CsCl-type SrCd, substitutional Zr impurity at the Sr site, 3.7% Zr by PBE => near-Fermi-level density of states (DOS, window half-width ≈ 0.4 eV) 0.758 states/eV per atom
HfTiS2Se2 (P2/m), 2D sheet, 2 layers by PBEsol (remark: doubtful) => near-Fermi-level density of states (DOS, window half-width ≈ 0.2 eV) 0.115 states/eV per atom
C (R-3m) by vdW-DF-C09 => average volume per atom 9 A^3/atom [experiment: C (Fd-3m): volume 5.67 Å³/atom (283 K, diffraction)]
TaWSi4 (C2/m), (100) facet, 16.0 Å film by PBE => work function 4.3 eV